First-principles data

AlCu in Imma
functional: DFT (PBE)
density of states within about 0.4 eV of the Fermi level: 0.339 states/eV per atom
energy relative to the R-3m order: 10.18 meV/atom

Li2O in Pn-3m
functional: DFT (PBE)
volume: 12.5 Å³/atom
experimental value: Li2O (Fm-3m): volume 8.18 Å³/atom (diffraction)

GeSi2N4 in Pm, biaxial ε_∥ = -3.6%, (100) plane
functional: DFT (PBEsol)
remark: doubtful
hole mass (harmonic mean over directions): 5.534 m_e

Hf5Co4Ni in P4/mmm, biaxial ε_∥ = +2%, (001) plane
functional: DFT (PBEsol)
remark: doubtful
energy relative to the unstrained cell: 10.07 meV/atom

Mg2ZrGeO6 in R3
functional: rigid-ion Morse (force field)
elastic constant C44: 57.27 GPa
Poisson's ratio (Hill average): 0.297
longitudinal speed of sound in a polycrystal: 7.504 km/s
transverse speed of sound in a polycrystal: 4.035 km/s
elastic Debye temperature: 605.3 K

GeSiO4 in I-4, biaxial ε_∥ = -1.5%, (110) plane
functional: DFT (PBE)
volume: 15.6 Å³/atom

Mn4N in Pm-3m, (111) in-plane biaxial strain of +2.4%, no out-of-plane cell relaxation
functional: DFT (PBEsol)
remark: doubtful
net moment: 0.26 μB/atom
experimental value: unstrained Mn4N (Pm-3m): saturation moment per atom 0.192 μB (0 K)

YNbSi4 in I4/mmm
functional: DFT (PBE)
energy of formation: -0.10 eV/atom

SrCaTi2O6 in I-42m, biaxial ε_∥ = -3.6%, (001) plane
functional: r2SCAN meta-GGA
remark: doubtful
mean electron mass: 0.97 m_e

cubic Rb2MnF6
functional: DFT-LDA
largest spin moment on one atom: 2.495 μB

Al3InAs4 in P-43m
functional: DFT (PBE)
volume: 24.9 Å³/atom

PtNi2 in P21/m, spins ferromagnetic
functional: DFT (PBE)
density of states within about 0.2 eV of the Fermi level: 1.571 states/eV per atom
spin polarisation near the Fermi level: -70.82 %
largest spin moment on one atom: 0.748 μB

Au2Cu2In3Sn in Pmm2
functional: DFT (PBE)
longest distance from Cu to its first shell of neighbours: 2.888 Å

HfWO5 in C2, +3.6% biaxial strain in the (100) plane
functional: SCAN
remark: doubtful
hole mass (harmonic mean over directions): 3.264 m_e

W2Mo2S7Se in Pm, [010] axis strained uniaxially by -2%
functional: WC
remark: doubtful
mean electron mass: 0.59 m_e

InAlS3 in Cm
functional: PET-OMAD-S (machine-learned potential)
remark: doubtful: it includes the strain energy of another functional's geometry
energy of formation: -0.78 eV/atom